* Sr2YCu3O7 in Pmmm: r²SCAN formation energy per atom -2.08 eV per atom
* Sc4O4N in R-3m: PBEsol formation energy per atom -3.12 eV per atom
* ordered Mg0.5Zn0.5As in Pca2_1: r²SCAN formation energy per atom -0.38 eV per atom
* B14As3P11 in C2, H interstitial defect (H_i): r2SCAN+rVV10, against HSE06's band edges deepest defect level measured from the nearest band edge 0.85 eV, E_C − E_D 1.04 eV, acceptor energy level E_A measured from the top of the valence band 1.49 eV, H⁺ interstitial formation energy at the valence band edge 2.21 eV
* CsRbLa2Th2Ti2O12 in P4mm: r²SCAN degree of elongation of the equilibrium particle shape 1, largest {hkl} Wulff area fraction 79 %
* NbPd2 in Immm, neutral Pd vacancy defect (Vac_Pd): r2SCAN with the RPA's correction RPA-corrected palladium vacancy formation energy 2.71 eV
* CoS2 in Pnnm: r2SCAN+rVV10 (remark: the magnetic order is undecided) maximum local magnetic moment 1.09 μ_B, μ_0M_s 0.00 T, absolute DOS spin polarization at E_F 0.00 % [measured: CoS2 (Pa-3): ordered moment = 0.85 μB (for Co, neutron diffraction); CoS2 (pyrite, Pa-3): saturation moment per atom = 0.28 μB]
* Ti6O2N(11-21) slab in P-31m: r²SCAN surface energy γ 2.12 J/m^2